First-principles data

At the r²SCAN level, the (001) facet of copper(II) metavanadate [P2_1/c, monoclinic] shows a surface formation energy of 0.6 J m-2. According to r²SCAN+rVV10, MgGa2Se4 [C2/m] has a net magnetic moment μ of 0.0 μB/atom. According to r²SCAN, CsBa4CuTa2Nb4O20 [Pm] has a density of 6.01 g/cm3, a formation energy ΔEcp relative to the most competing phases of 38 meV atom⁻¹ and an atomization energy per atom of 6.46 eV/atom. At the r²SCAN level, magnesium dodecahydrododecaborate [R3, rhombohedral] shows a density of 1.24 g/cm3, a formation energy ΔEcp relative to the most competing phases of 7 meV atom⁻¹ and an atomization energy per atom of 4.42 eV/atom. At the r²SCAN level, Ca1 N7 Nd6 [R-3, rhombohedral] (remark: 4f moments left out; the magnetic order is undecided) shows a net magnetic moment μ of 0.0 μB/atom. At the r²SCAN+D4 level, Ir4 Li3 Te12 Zr2 [P-3m1, trigonal] shows an average volume per atom of 24 Å^3/atom. According to r²SCAN+rVV10, Al2 Ba2 Se5 [Pbca, orthorhombic] has an average volume per atom of 29 Å^3/atom. At the r²SCAN level, As1 Au2 P2 [C2/m, monoclinic] shows a bulk modulus of 89 GPa. According to r²SCAN, the (201) facet of N3 Sc2 Zr2 [C2/m, monoclinic] has a surface formation energy of 2.1 J m-2. At the r²SCAN level, S3 Sc1 Sm1 [Pnma, orthorhombic] (remark: 4f moments left out) shows a net magnetic moment μ of 0.0 μB/atom. At the learned potential, on a structure that it relaxed and DFT didn't level, the (110) facet of Au1 Ga2 Te5 [I4/m, tetragonal] (slab: large) shows a MLIP adsorption energy of COOH at the MLIP-relaxed geometry, without DFT relaxation of -0.07 eV, a MLIP adsorption energy of HCOO at the MLIP-relaxed geometry, without DFT relaxation of -0.13 eV and an adsorption energy of COOH relative to that of HCOO from a machine-learned interatomic potential (geometry optimized with the potential, not with DFT) of 0.06 eV. At the r²SCANh level, Cu2 S2 Si1 Te2 Zn1 [C2, monoclinic] shows an enthalpy of formation of -0.5 eV/atom. According to r²SCAN, the point defect H_i in Zn17 Zr3 [Im-3, cubic] has a binding energy (BE) of one additional H atom of -0.18 eV, a V(host + one H atom) − V(host) of 2.5 Å3 and a change in total magnetic moment of the cell on adding one H atom of 0.00 μB. At the r²SCAN level, B1 F4 Ga1 [Pnma, orthorhombic] shows an enthalpy of formation of -2.6 eV/atom. According to r²SCAN, the (0001) facet of Hf8 N12 Pb6 Sc7 [P-3m1, trigonal] has a surface formation energy of 0.1 J m-2. According to G0W0 from r²SCAN, Be2SiC2 [P42/nmc] has a lowest direct r2SCAN+G0W0 bandgap of 2.18 eV and an offset of the smallest direct gap above the band gap in G0W0 starting from r2SCAN of 0.22 eV. At the r²SCAN level, In1 Pb1 Pd1 Pt1 [Cmcm, orthorhombic] shows a net magnetic moment μ of 0.0 μB/atom. According to r²SCAN, RbV4O10 [Immm] (remark: the magnetic order is undecided) has a highest magnetic moment on any atom of 0.21 μB, a saturation magnetization of 0.04 T, a Fermi-level spin polarization magnitude of 100 % and a lowest energy among non-FM spin configurations, referenced to FM of 0.0 meV per magnetic atom. At the r²SCAN level, C2 Li1 O2 Ta1 Zr2 [R-3m, rhombohedral] shows an enthalpy of formation of -1.9 eV/atom. At the G0W0 from r²SCAN (with r²SCAN's spin-orbit coupling added) level, As1 Ge1 O7 Sb1 [P-1, triclinic] shows a theoretical direct QP gap (G₀W₀+SOC) of 5.45 eV and a theoretical difference between the direct and fundamental band gaps (G0W0+SOC) of 0.05 eV. According to HSE06, In5As3P2 [Cmc21] has a theoretical direct band gap of 0.80 eV and a theoretical Eg^SOC of 0.71 eV. Experiment gives In5As3P2 (alloy, F-43m) a band gap of 0.79 eV (film, 77 K, photoluminescence). According to r²SCAN, Be1 C1 N2 [Pbcm, orthorhombic] has a theoretical band gap of 1.9 eV. According to r²SCAN, Zr2IrPtAuHg [Amm2] has an average volume per atom of 18 Å^3/atom. According to derived from HSE06, and from the study of doping limits (r²SCAN, against HSE06's band edges), Ag1 Na3 S4 Se4 Y4 [Cm, monoclinic] has an energy span from the hole-doping limit to the electron-doping limit of 0.52 eV.